DFT results

| compound | symmetry | method | volume per atom [Å3/atom] | measured |
|---|---|---|---|---|
| FeN | I4/mmm | GGA-PBEsol | 8.2 | FeN (F-43m): volume 9.99 Å³/atom (diffraction) |